Task: estimate the r²SCAN result for AlB2-type titanium diboride (11-20) [P6/mmm] (thickness t = 6.0 Å).
Answer: computed band gap 0.0 eV
In experiments on bulk TiB2 (P6/mmm), the band gap is 0 eV (a metal, no gap).

Q: What does PET-OMat-S (machine-learned potential) give for ordered W0.75Mo0.25B2 [P3m1]?
A: The heat of formation is -0.4 eV/atom.

Q: What does revPBE give for a N_C center (next to 1 Si) in C2 Pb1 Si1 [P3m1] (doped with 25% nitrogen) (remark: doubtful)?
A: The total magnetic moment per cell is 0.178 Bohr magnetons and the maximum atom-resolved spin moment is 0.027 Bohr magnetons.

Q: What does LDA give for In substituting for Ti in TiO2 [I4/mmm] (25% In)?
A: The unit cell dimension c is 3.805 Å, the mean dopant–neighbour distance over the 4 closest atoms is 2.010 Å and the lattice volume change on a per-atom basis is 7.560 %.

Q: What does PBE+D3(BJ) give for the (010) surface of Cd3HgZnTe5 [Cm] (4.5 Å film)?
A: The computed minimum direct band gap is 1.912 eV.

Task: estimate the PET-OMat-S (machine-learned potential) result for SnGe4STe4 [R3m].
Answer: V/N 28 Å³ per atom

Task: estimate the LDA result for a (110) surface slab of Au1 Pt1 (thickness ≈ 8 Å, Li substituted for the outermost Au).
Answer: electron work function 4.3 eV

Q: What does LDA give for a neutral Se_Te center (site 2 of 2) in ordered MoS0.25Se1.25Te0.5 [Pm] (24-atom cell, chemical potentials of the pure elements) (remark: doubtful: it includes the strain energy of another functional's geometry)?
A: The E_f is -0.7 eV.

Task: estimate the GGA-PBEsol result for Ce1 Ru2 Si2 (100) [I4/mmm] (thickness t = 8.3 Å).
Answer: computed band gap 0.0 eV
When bulk Ce1 Ru2 Si2 (tetragonal, I4/mmm) is measured, the band gap is 0 eV (a metal, no gap).

Q: What does GGA-PBEsol give for As2 Ba1 Cr2 (101) [I4/mmm] (thickness t = 11.4 Å) (remark: not the ground state)?
A: The surface energy γ is 1.1 J/m^2.

Q: What does HSE06@PBE give for a sheet of orthorhombic GeS [Pnma] (2 layers)?
A: The electron affinity (EA) is 3.2 eV.
Experimentally, GeS (Pnma) has an electron affinity of 4.11 eV (photoemission ionisation energy minus band gap).

Q: What does GGA-PBE give for the (110) surface of PtNiGa2 [P4/mmm] (6.4 Å film)?
A: The computed band gap is 0.0 eV.